* La2Co2NiPtAs4 (C222): TM density of states N(E) averaged over approximately E_F ± 0.4 eV 0.602 states/eV per atom, spin polarisation near the Fermi level -21.60 %, highest spin magnetic moment among all atomic sites 1.160 μB
* In1 Se4 Ta1 (P2/c): DFT-PBEsol formation enthalpy -0.49 eV atom⁻¹
* Cu1 Ni4 Ta1 (F-43m): TM formation enthalpy -0.20 eV atom⁻¹
* Mo4 Ta1 W3 (Pmm2): DFT-r2SCAN cell volume per atom 16.3 Å3/atom
* ZrNiSi (P63mc), on the lattice of TiNiSi: DFT-r2SCAN (remark: doubtful) e-ph resistivity at 300 K (I ∥ ab) 26.01 μΩ-cm, c-axis resistivity due to electron-phonon scattering at 300 K 72.61 μΩ-cm, electron-phonon coupling parameter 0.219, mean free path of electrons at 300 K 25.14 nm
* Co1 Fe1 O3 (R3c): DFT-HSE06 highest spin magnetic moment among all atomic sites 4.074 μB
* Se1 Te2 Zn3 (Immm): DFT-HSE06 density of states N(E) averaged over approximately E_F ± 0.2 eV 0.210 states/eV per atom
* Hg1 Se2 Te4 Zn5 (P3m1): DFT-HSE06 calculated lowest direct band-gap energy E_dir 1.212 eV
* Al1 Cu1 Se2 (P4₂/m): DFT-r2SCAN (remark: without LO-TO splitting) ω_max(Γ) 434 cm^-1
* Bi2 Cd2 Ra1 (P-3m1): DFT-PBEsol bulk modulus K 35 GPa
* Ru1 Sn2 (I4/mcm): DFT-r2SCAN cell volume per atom 19.6 Å3/atom; vs observed: volume 19.37 Å³/atom (diffraction)
* Hg1 Mg3 O4 (Imm2): PET-MAD-S 1.6+D3(BJ) (machine-learned potential) G_Hill 27.00 GPa, Hill-averaged Young's modulus 75.47 GPa, isotropic Poisson ratio (VRH) 0.398, longitudinal wave velocity of the polycrystalline aggregate 5.309 km/s, polycrystalline transverse sound velocity 2.189 km/s, Debye temperature derived from elastic moduli 318.3 K
* NbTiN (P31m): DFT-PBEsol bulk modulus K 247 GPa
* Cd1 Mg3 S1 Se1 Te2 (Cm), pressurized to 3 GPa: DFT-r2SCAN cell volume per atom 27.6 Å3/atom
* Pb5 Sn1 Te6 (C2/m), under biaxial strain of +1.5% in the (100) plane: DFT-HSE06 lattice parameter along the a axis 7.860 Å, lattice parameter b 13.97 Å, cell length c 8.071 Å, theoretical density 7.657 g/cm3, average nearest-neighbour interatomic distance 3.237 Å, shortest Te–neighbor distance in the first coordination shell 3.217 Å
* ZnC₄H₄O₄ (C2): DFT-r2SCAN (remark: doubtful: two programs disagree under PBEsol) lattice parameter b 6.128 Å
* Al3 Ir4 Mo1 (P4/mmm): mTASK density of states N(E) averaged over approximately E_F ± 0.2 eV 0.607 states/eV per atom
* Li1 Rb1 Te1 (P-6m2): DFT-PBEsol cell volume per atom 33.4 Å3/atom
* Ta2V2CN (P3m1): PET-OMAD-S (machine-learned potential) (remark: without LO-TO splitting) ω_max(Γ) 671 cm^-1
* Ca1 O4 W1 (I4₁/a), -1% axial strain in the [001] direction: DFT-r2SCAN energy difference ΔE with respect to the unstrained lattice 0.473 meV per atom, uniaxial stress (tension positive) -1.175 GPa
* Mo1 O4 Sn1 (P2₁3), +3% (001) biaxial strain, out-of-plane dimension fixed: DFT-PBEsol calculated lowest direct band-gap energy E_dir 3.037 eV
* Mg1 Mo1 S4 (P2/c): DFT (LDA) density of states N(E) averaged over approximately E_F ± 0.4 eV 0.281 states/eV per atom
* Al1 Mo1 (Fd-3m): DFT-PBEsol density of states N(E) averaged over approximately E_F ± 0.2 eV 0.279 states/eV per atom, G_Hill 60.46 GPa, Hill-averaged Young's modulus 164.5 GPa, elastic constant C11 225.8 GPa, elastic constant C12 181.0 GPa, elastic constant C44 114.4 GPa
* Al1 Sb1 (P4₂/mnm): DFT-r2SCAN theoretical density 3.987 g/cm3, average nearest-neighbour interatomic distance 2.661 Å, lattice parameter along the a axis 7.519 Å, cell length c 4.383 Å, shortest Al–X distance (X any atom) 2.661 Å; vs observed: Al1 Sb1 (F-43m): density 4.26 g/cm³ (300 K)
* LuPd2Sn (Fm-3m), +2.25% shear strain between [001] and [110]: DFT-r2SCAN average nearest-neighbour interatomic distance 2.844 Å, shortest Sn–neighbor distance in the first coordination shell 2.832 Å, maximum first-shell Sn–neighbour separation r_max 2.948 Å
* Cs2 F5 Mo1 O1 (I4mm), under biaxial strain of -1.2% in the (001) plane: DFT (LDA) cell volume per atom 18.1 Å3/atom
* Ca1 Mg1 S2 (P4/mmm): DFT-r2SCAN (remark: without LO-TO splitting) ω_max(Γ) 330 cm^-1
* PdAuIn2 (P4/mmm), at 15 GPa: DFT-HSE06 density of states N(E) averaged over approximately E_F ± 0.2 eV 0.208 states/eV per atom, avg. Fermi velocity v_F 12.27 10⁵ m/s
* SrCaMgS3 (C2/c): DFT-r2SCAN cell volume per atom 22.8 Å3/atom
* LaAg3Zn2 (P6/mmm), on the lattice of LaPt3Zn2: vdW-DF-cx density of states N(E) averaged over approximately E_F ± 0.2 eV 0.517 states/eV per atom
* B1 C1 Ru4 Sc2 Si2 (Amm2): PBEsol+DMFT maximum long-time d-shell magnetic moment in the paramagnetic phase 0.000 μB, largest equal-time local magnetic moment of any d shell 1.450 μB, quasiparticle mass enhancement 1.051
* Ta2 V5 (I4/mmm): DFT-HSE06 cell volume per atom 14.6 Å3/atom